According to rev-vdW-DF2, Hf₂ZrTiSe₈ [P2] (+0.8% (100) biaxial strain) has an atomic volume of 24.4 Å³/atom.

At the MEAM (force field) level, V₄Pd [Fmmm] (P = 12 GPa) shows an atomic volume of 13.3 Å³/atom.

At the PET-OMat-S (machine-learned potential) level, ordered Rb₀.₅Na₂.₅As [Immm] (+1% (010) biaxial strain) shows an atomic volume of 33.3 Å³/atom.

According to r2SCAN+SOC, WAu₄ [R3̄m] has an atomic volume of 17.0 Å³/atom.

According to DFT-PBEsol, PbZn₄S₃Se₂ [Imm2] has an atomic volume of 22.9 Å³/atom.

According to BEEF-vdW, TiCo [Pm3̄m] (+2% (110) biaxial strain) has an atomic volume of 13.6 Å³/atom.

According to SevenNet-l3i5 (machine-learned potential), Fe₃Al (triiron aluminide) [I4/mmm] has an atomic volume of 12.0 Å³/atom.

According to DFT-PBEsol, NaTaF₆ (sodium hexafluorotantalate) [Fm3̄m] (+2% (111) biaxial strain) has an atomic volume of 19.0 Å³/atom.

According to DFT-PBEsol, B11 TiAu [P4/nmm] (-3% biaxial strain in the (110) plane) has an atomic volume of 15.7 Å³/atom. When unstrained TiAu (Pm-3m) is measured, the volume is 17.23 Å³/atom (diffraction).

According to PET-OMAD-S+D3(BJ) (machine-learned potential), C₉H₁₁ClN₂O [P1̄] has an atomic volume of 9.5 Å³/atom. Measurements on it find a volume of 10.41 Å³/atom (293 K, diffraction).

At the MACE-MPA-0 (machine-learned potential) level, Sn₂SiSe₃S [Cc] shows an atomic volume of 30.2 Å³/atom.

According to DFT-PBEsol, Pb2SeTe [P4/mmm] has an atomic volume of 31.0 Å³/atom.